Simulation summary

According to HSE06@PBE, neutral antisite P on the Al sublattice (site 2 of 6) in monoclinic Al₆AsP₄Sb [Cm] (36-atom simulation cell) has a calculated widest gap near the Fermi level of 0.869 eV and a calculated gap between filled and empty levels of 0.869 eV.
At the SCAN level, a neutral native N interstitial in monoclinic GeN₄Si₂ [Cc] (28-atom simulation cell) (remark: doubtful) shows a calculated widest gap near the Fermi level of 1.258 eV.
According to HSE06@PBE, wurtzite ZnS [P63mc] has a calculated widest gap near the Fermi level of 3.307 eV and a calculated gap between filled and empty levels of 3.307 eV. Experimentally, ZnS (P63mc) has a band gap of 3.91 eV (2H, 2 K, gap at Gamma).
According to HSE06@PBE, monoclinic GeN₄SiSn [Pm] has a calculated widest gap near the Fermi level of 2.832 eV and a calculated gap between filled and empty levels of 2.832 eV.
According to B3LYP, rhombohedral AsCd₂I [R3m] has a calculated widest gap near the Fermi level of 0.988 eV and a calculated gap between filled and empty levels of 0.988 eV.
According to hybrid DFT (HSE06), a neutral Sc vacancy defect in rhombohedral InN₂Sc [R3̄m] (28-atom simulation cell) has a calculated widest gap near the Fermi level of 2.680 eV, a calculated gap between filled and empty levels of 0.000 eV and a largest spin moment on one atom of 0.344 μB.
At the hybrid DFT (HSE06) level, a neutral Ca-on-Y antisite in Na3CaYSe4 [P-43m] (36-atom cell) shows a calculated widest gap near the Fermi level of 3.189 eV, a calculated gap between filled and empty levels of 0.062 eV, a net spin moment of the cell of 1 μB and a largest spin moment on one atom of 0.096 μB.
At the WC level, Zn2SSe [R3m] shows a calculated widest gap near the Fermi level of 1.381 eV and a calculated gap between filled and empty levels of 1.381 eV.
At the DFT-PBEsol level, a neutral As vacancy in CuAu-I ordered InGaAs2 [P-4m2] (32-atom cell) shows a calculated widest gap near the Fermi level of 0.478 eV and a calculated gap between filled and empty levels of 0.000 eV. Experiment gives undoped Ga0.5In0.5As (alloy, F-43m) a band gap of 0.75 eV.
At the r2SCANh level, a neutral native C interstitial in rhombohedral C₅Si₄Ti [R3m] (40-atom simulation cell) shows a calculated widest gap near the Fermi level of 1.366 eV and a calculated gap between filled and empty levels of 1.366 eV.
At the DFT (r2SCAN) level, a Ge substitutional on P (site 8 of 8) in monoclinic Al₅In₃P₈ [Cm] (1 of 16 replaced) shows a calculated widest gap near the Fermi level of 1.107 eV and a calculated gap between filled and empty levels of 0.000 eV.
According to DFT (r2SCAN), monoclinic GeHg₄Se₈Ti [C2] has a calculated widest gap near the Fermi level of 1.009 eV and a calculated gap between filled and empty levels of 1.009 eV.
At the hybrid DFT (HSE06) level, a Be substitutional on B (site 1 of 2) in trigonal BN [P3m1] (doped with 25% beryllium and biaxially strained by +1% in the (0001) plane) (remark: doubtful: the moment doesn't fit the electron count, so bands are partly filled on this k-mesh) shows a calculated widest gap near the Fermi level of 2.289 eV, a calculated gap between filled and empty levels of 0.000 eV, a net spin moment of the cell of 0.673 μB and a largest spin moment on one atom of 0.435 μB. Measurements on undoped BN (phase not stated) find a band gap of 6.4 eV (300 K, indirect).
At the DFT (LDA) level, rhombohedral BrIO₆Rb₂ [R3m] shows a calculated widest gap near the Fermi level of 3.261 eV and a calculated gap between filled and empty levels of 3.261 eV.
At the HSE06@PBE level, monoclinic MgO₃Zn₂ [Cm] shows a calculated widest gap near the Fermi level of 3.393 eV and a calculated gap between filled and empty levels of 3.393 eV. As measured, MgO3Zn2 (alloy, P63mc) has a band gap of 3.99 eV (film, optical transmission).
According to rev-vdW-DF2, Bi substituting for Se in PbSe [Cmcm] (1 in 12) has a calculated widest gap near the Fermi level of 0.315 eV and a calculated gap between filled and empty levels of 0.000 eV. In experiments on undoped PbSe (phase not stated), the band gap is 0.26 eV (direct, at L point).
According to PBE0@PBE, a neutral Hf vacancy defect in tetragonal HfO₂ (24-atom simulation cell) has a calculated widest gap near the Fermi level of 3.615 eV, a calculated gap between filled and empty levels of 2.082 eV, a net spin moment of the cell of 4 μB and a largest spin moment on one atom of 0.403 μB. Experimentally, undoped HfO2 (phase not stated) has a band gap of 5.5 eV (bulk).
At the HSE06@PBE level, molybdenite (MoS₂) [P6₃/mmc] (at a (0001) biaxial strain of +0.75%) shows a calculated widest gap near the Fermi level of 1.266 eV and a calculated gap between filled and empty levels of 1.266 eV.
At the hybrid DFT (HSE06) level, a neutral O vacancy defect (next to 2 Si and 1 Ti) in orthorhombic O₄SiTi [Cmmm] (24-atom simulation cell) shows a calculated widest gap near the Fermi level of 2.375 eV and a calculated gap between filled and empty levels of 0.931 eV.
According to HSE06@PBE, C [Fd-3m] has a calculated widest gap near the Fermi level of 5.241 eV and a calculated gap between filled and empty levels of 5.241 eV. In experiments on C (Fd-3m), the band gap is 5.5 eV (diamond, 300 K).
According to revPBE+D3(BJ), B substituting for Si (site 3 of 7) in 21R-SiC [R3m] (14.3% B) has a calculated widest gap near the Fermi level of 0.268 eV and a calculated gap between filled and empty levels of 0.000 eV. When undoped SiC (21R, R3m) is measured, the band gap is 2.86 eV (exciton energy gap, at 4.2 or 6 K).
At the PBE+D3(BJ) level, a neutral S vacancy defect (3-fold site) in rhombohedral S₃Sb₂ [R3̄m] (biaxial ε_∥ = -0.5% on (0001), 35 atoms/cell) shows a calculated widest gap near the Fermi level of 0.396 eV and a calculated gap between filled and empty levels of 0.396 eV. In the lab, undoped S3Sb2 (antimonite, Pnma) shows a band gap of 1.7 eV.
According to DFT-PBE, W2S3Te [P3m1] has a calculated widest gap near the Fermi level of 0.491 eV and a calculated gap between filled and empty levels of 0.491 eV.
At the DFT (r2SCAN) level, orthorhombic BaO₆SrTi₂ [Amm2] shows a calculated widest gap near the Fermi level of 2.247 eV and a calculated gap between filled and empty levels of 2.247 eV. When Ba0.5Sr0.5TiO3 (alloy, Pm-3m) is measured, the optical gap is 3.05 eV (film, spin-coated at 5500 rpm on Si(100), annealed 850 C, reflectance Tauc plot).